crystal	space group	case	functional	remark	result	lab value
Pb3SSe2	C2/m, #12	-	PET-OMat-S (machine-learned potential)	-	bulk modulus 48 GPa	-
HgZn3STe3	P3m1, #156	-	GAM	-	bulk modulus 35 GPa	-
Pt3Ag	Cmmm, #65	-	HSE06	-	calculated band gap 0.00 eV	-
Rb2MgSiO4	I-42m, #121	-	HSE06	-	lowest Γ-point phonon frequency excluding acoustic modes (imaginary reported as negative) -62.72 cm-1	-
CaYB4	P6/mmm	on the lattice of CaScB4	r2SCAN	-	ρλ along the c-axis 109.0 10⁻¹⁶ Ω m²	-
Ga4AlN2As3	R3m	-	r2SCAN	-	ΔHf -0.29 eV atom⁻¹	-
InAl3P2Sb2	R3m, #160	-	optB88-vdW	-	lowest Γ-point phonon frequency excluding acoustic modes (imaginary reported as negative) 42.19 cm-1	-
Na2HgSiS2Se2	Fmm2	-	HISS+SOC	-	calculated lowest direct bandgap 2.710 eV	-
stannite Cu2HgSiTe4	I-42m	+3% biaxial strain in the (110) plane	PET-MAD-S 1.6+D3(BJ) (machine-learned potential)	-	energy relative to the unstrained structure 15.34 meV atom⁻¹; mean in-plane stress σ∥ (positive = tensile) 2.842 GPa	-
InAl3P3Bi	P3m1	at 3 GPa	HSE06	without LO-TO splitting	highest Γ-point phonon frequency 471 cm-1	-
TiNbGe	Pmm2	-	SevenNet-0 (machine-learned potential)	-	lowest Γ-point phonon frequency excluding acoustic modes (imaginary reported as negative) 107.5 cm-1	-
Pt3CdO6	Cmmm, #65	at the lattice parameters of Pt3ZnO6	HSEsol	-	calculated lowest direct bandgap 1.328 eV	-
CuAgAl2C2O2Cl8	P1, #1	-	r2SCAN+rVV10	doubtful: it includes the strain energy of another functional's geometry	ΔE_mix vs. P-1 CuAlCOCl4 and P-1 AgAlCOCl4 3.579 meV atom⁻¹	-
YLuAt6	Amm2, #38	-	r2SCAN+rVV10	doubtful: it includes the strain energy of another functional's geometry	ΔE_mix vs. Cmcm LuAt3 and Cmcm YAt3 2.738 meV atom⁻¹	-
Mg2Cd2Zn2Te5S	C2	-	LDA	-	calculated band gap 0.91 eV	-
Hg2Cd3S4Se	R3m, #160	-	r2SCAN	-	ΔHf -0.58 eV atom⁻¹	-
BeMgCd2TeSe3	Cm	-	r2SCAN	-	static k value 9.2	-
Mg2GeO4	Fddd	-	r2SCAN	-	ρ 3.957 g cm⁻³; mean nearest-neighbour (NN) spacing 1.823 Å; a 5.995 Å; cell length b 9.601 Å; lattice parameter c 10.80 Å; average distance from the Mg site to its 6 nearest neighbors 2.175 Å	Mg2GeO4 (olivine, Pnma): density = 4.04 g/cm³
Pb5CdSe3Te3	P3m1, #156	-	TASK	-	electron effective mass 0.21 m_e	-
Zn2CoNi	C2/m	-	r2SCAN	-	calculated band gap 0.00 eV	-
TiAlC2	P3m1, #156	at the lattice parameters of WAlC2	r2SCAN	-	calculated band gap 0.00 eV	-
Be4Se3O	P-43m	-	r2SCAN	-	atomic volume 14.1 Å³ per atom	-
TaN	P-62m	+1.6% biaxial strain in the (0001) plane	r2SCAN	-	a 5.284 Å; lattice parameter c 2.889 Å; ρ 13.90 g cm⁻³; mean nearest-neighbour (NN) spacing 2.102 Å; shortest center-to-vertex distance in the Ta coordination polyhedron 2.063 Å; largest Ta–ligand distance in the first coordination shell 2.179 Å	unstrained TaN (hexagonal, P-62m): density = 14.1 g/cm³ (directly measured, not X-ray density); unstrained TaN (ε, hexagonal, P-62m): a = 5.185, c = 2.908 Å (powder, Debye-Scherrer X-ray diffraction)
silver tetrachloroaurate	C2/c, #15	-	HSE06+D3(BJ)	-	calculated lowest direct bandgap 1.951 eV	-
Ba2AuSb	Fm-3m, #225	-	PET-OMat-S+D3(BJ) (machine-learned potential)	-	atomic volume 34.4 Å³ per atom	-
Fe5Al4Si	P4/mmm, #123	(110) plane strained biaxially by +3%, remaining dimensions unchanged	PBEsol	without LO-TO splitting	highest Γ-point phonon frequency 342 cm-1	-
Cs3SO4F	P-43m, #215	-	HLE16	-	mean high-frequency relative permittivity 2.012; isotropically averaged refractive index n(λ → ∞) 1.418; optical birefringence (extraordinary minus ordinary) 0.000	-
B3AlN3As	Cm	-	MACE-MPA-0 (machine-learned potential)	-	ΔHf -0.55 eV atom⁻¹	-
AlGa2P3Ge3S3	P31m, #157	-	HSE06+D3(BJ)	-	calculated band gap 1.29 eV	-
MoIr5Al4	P4/mmm, #123	-	PBEsol	-	bulk modulus 263 GPa	-
Heusler LiAg2In	-	-	PET-MAD-S 1.6 (machine-learned potential)	-	atomic volume 17.9 Å³ per atom	volume = 17.72 Å³/atom (diffraction)
MgInGa4S8	F-43m, #216	uniaxially strained by -3% along [111], zero transverse strain	CHGNet 0.3.0 (machine-learned potential)	without LO-TO splitting	highest Γ-point phonon frequency 322 cm-1	-